Compound & Symmetry & Case & Functional & Result & lab value \\
\hline
ordered YSc₀.₅In₀.₅N₂ & I4̄m2, tetragonal & - & r²SCAN & lattice constant a 4.775 Å; lattice constant c 9.428 Å; density 6.081 g/cm³; mean distance to the nearest neighbour 2.326 Å & - \\
CdPbSTe & R3m, rhombohedral & - & r²SCAN & density 5.705 g/cm³; mean distance to the nearest neighbour 2.777 Å; lattice constant a 4.417 Å; lattice constant c 49.53 Å; mean distance from the Pb site to its 4 nearest neighbours 3.009 Å & - \\
Ru6Ag6CuNi3 & Fmm2 & - & r²SCAN & energy of formation 0.43 eV/atom & - \\
lutetium hafnate & C2/m, monoclinic & - & MGGAC & hole mass (harmonic mean over directions) 1.797 m_e & - \\
Ga₄NiRu₂Y & R3̄m, rhombohedral & - & r2SCAN+rVV10 & volume 15.7 Å³/atom & - \\
silver copper sulfide & Cmcm, orthorhombic & - & r²SCAN & volume 18.3 Å³/atom & volume 18.00 Å³/atom (diffraction) \\
Al₂O₆Te & P3̄1m, trigonal & +1.5% biaxial strain in the (11-20) plane & HSE03 & computed band gap 3.25 eV & - \\
CH₃SiNO & Pnma, orthorhombic & -2% biaxial strain in the (001) plane & HSE06+D3 & volume 12.9 Å³/atom & - \\